According to r²SCAN, tetragonal MnCo4Ga2Al [P4/mmm] has a mean atomic volume of 11.6 Å³ per atom.

According to GGA-PBE, orthorhombic La6Y3Ni [Cmcm] has a mean atomic volume of 32.9 Å³ per atom.

According to r2SCAN+rVV10, BaTa2Se4 [Pmm2] has a mean atomic volume of 24.7 Å³ per atom.

At the r²SCAN level, tetragonal HfMo2Te2O12 [P-42_1c] shows a mean atomic volume of 14.0 Å³ per atom.

According to r²SCAN, trigonal Mg5NiZnSi3 [P3m1] (spin-restricted) has a mean atomic volume of 18.7 Å³ per atom.

According to r²SCAN, cubic zirconium trihydride [Pm-3n] has a mean atomic volume of 7.1 Å³ per atom.

At the r2SCAN+U level, monoclinic Lu2NiHfO6 [P2_1/c] shows a mean atomic volume of 11.7 Å³ per atom.

According to r²SCAN, CuFeSe2 [R3m] has a mean atomic volume of 21.2 Å³ per atom. Experimentally, CuFeSe2 (P-42c) has a volume of 21.12 Å³/atom (diffraction).

According to r2SCAN+U, rhombohedral ZnMoF6 [R-3] has a mean atomic volume of 13.1 Å³ per atom.

According to r2SCAN+U, orthorhombic Ni5SbO8 [Immm] has a mean atomic volume of 10.6 Å³ per atom.

At the HSEsol level, monoclinic Rb2CuRhCl6 [Cc] (spin-restricted) shows a mean atomic volume of 24.1 Å³ per atom.

According to GGA-PBE, cubic LiSc2Al [Fm-3m] has a mean atomic volume of 20.1 Å³ per atom.

At the r2SCAN+rVV10 level, monoclinic Bi2OCl2F2 [C2/m] shows a mean atomic volume of 17.9 Å³ per atom.

According to r²SCAN, rhombohedral manganese monochloride [R-3m] has a mean atomic volume of 21.6 Å³ per atom.

According to GGA-PBE, rhombohedral Ta4RuC3 [R-3m] has a mean atomic volume of 12.6 Å³ per atom.

At the r²SCAN level, triclinic BaBeSn2S6 [P1] shows a mean atomic volume of 24.7 Å³ per atom.

According to r²SCAN, hexagonal barium fluorosilicate [P6_3mc] has a mean atomic volume of 14.8 Å³ per atom. When BaSiF6 (R-3m) is measured, the volume is 13.08 Å³/atom (diffraction).

According to r²SCAN, orthorhombic lithium cadmium vanadate [Cmcm] has a mean atomic volume of 12.3 Å³ per atom.

At the GGA-PBE level, hexagonal ZrIrSn [P-62m] shows a mean atomic volume of 19.5 Å³ per atom. Experimentally, ZrIrSn (P-62m) has a volume of 18.88 Å³/atom (diffraction).

According to GGA-PBE, monoclinic NiAsP [Cc] has a mean atomic volume of 16.5 Å³ per atom.

According to r²SCAN, cubic titanium trialuminide has a mean atomic volume of 15.5 Å³ per atom.

According to r2SCAN+rVV10, monoclinic ordered ReI1.5Cl2.5 [P2/c] has a mean atomic volume of 28.6 Å³ per atom.

At the r2SCAN+rVV10 level, trigonal Cs5K4As3 [P-3m1] shows a mean atomic volume of 36.9 Å³ per atom.

At the r²SCAN level, tetragonal BaPrMn2O5 [P4/mmm] shows a mean atomic volume of 13.5 Å³ per atom.

At the r2SCAN+rVV10 level, monoclinic HgPt2I6 [P2_1/c] (spin-restricted) shows a mean atomic volume of 36.9 Å³ per atom.

According to r²SCAN, Ca3EuO4 [Pm-3m] has a mean atomic volume of 14.5 Å³ per atom.

At the r2SCAN+rVV10 level, tetragonal NH4FeCl4 [I4_1/a] shows a mean atomic volume of 17.4 Å³ per atom.

According to r²SCAN, cubic potassium aluminate [Fd-3m] has a mean atomic volume of 15.9 Å³ per atom. Measurements on KAlO2 (Pbca) find a volume of 14.35 Å³/atom (diffraction).

At the r2SCAN+rVV10 level, AlH3TeO6 [P63] shows a mean atomic volume of 9.5 Å³ per atom.

According to r2SCAN+rVV10, trigonal Ra2SrBi2 [P-3m1] has a mean atomic volume of 47.0 Å³ per atom.

According to r2SCAN+rVV10, Na2O2·2H2O [C2/m] has a mean atomic volume of 8.9 Å³ per atom.

According to r²SCAN, tetragonal NbPd2Zn [P4/mmm] has a mean atomic volume of 15.0 Å³ per atom.